We ran HSE06 on Hg1 O8 Sm1 W2 (#2) (remark: 4f levels left out) and found that its calculated energy band gap is 4.07 eV.

Measurements on B1 S1 (rhombohedral (r-B1 S1), R-3m) find an optical gap of 3.1 eV (powder, absorption onset at 400 nm, p-type, UV-vis absorption). When B1 S1 (#166) is calculated with HSE06, the calculated energy band gap is 2.99 eV.

When Cu1 F4 N1 O1 (#108) is calculated with HSE06, the calculated energy band gap is 4.11 eV.

We ran DD-RSH-CAM with spin-orbit coupling on Ag1 Bi1 Hg2 O12 Ti4 (#71) and found that its calculated energy band gap is 2.80 eV.

When Al1 Au2 O4 Rh1 (#164) is calculated with HSE06, the calculated energy band gap is 2.01 eV.

We ran DD-r²SCANH with spin-orbit coupling on CdTa2N4 (Fd-3m) and found that its calculated energy band gap is 1.15 eV.

Experiment gives C1 Si1 (4H polytype, P63mc) a band gap of 3.26 eV. We ran GW (G0W0 from r²SCAN) on C1 Si1 (#148) and found that its calculated energy band gap is 4.27 eV.

We ran HSE06 on As4 In6 Rb2 Se1 (#42) and found that its calculated energy band gap is 1.04 eV.

We ran HSE06 on Cs2 Ge1 Hg1 (#63) and found that its calculated energy band gap is 0.62 eV.

When Sr2Se7O16 (P1) is calculated with PBEsol, the calculated energy band gap is 3.26 eV.

We ran DD-RSH-CAM with spin-orbit coupling on Bi2HgO4 (C2/m) and found that its calculated energy band gap is 3.41 eV.

In experiments on AgTe (orthorhombic, Pnma), the band gap is 0.73 eV. We ran r²SCAN+rVV10 on AgTe (P-3m1) and found that its calculated energy band gap is 0.00 eV.

In experiments on Al1 Ga1 O3 (alloy, R-3c), the band gap is 6.45 eV (film, XPS energy-loss onset). When Al1 Ga1 O3 (#194) is calculated with HSE06, the calculated energy band gap is 5.10 eV.

Experimentally, Ga2 O4 Sr1 (phase not stated) has an optical gap of 4.7 eV (optical absorption). When Ga2 O4 Sr1 (#5) is calculated with HSE06, the calculated energy band gap is 4.66 eV.

When NiAs-type FeN is calculated with HSE06, the calculated energy band gap is 0.00 eV.

When In2 Mg2 S5 (#164) is calculated with optB86b-vdW, the calculated energy band gap is 1.13 eV.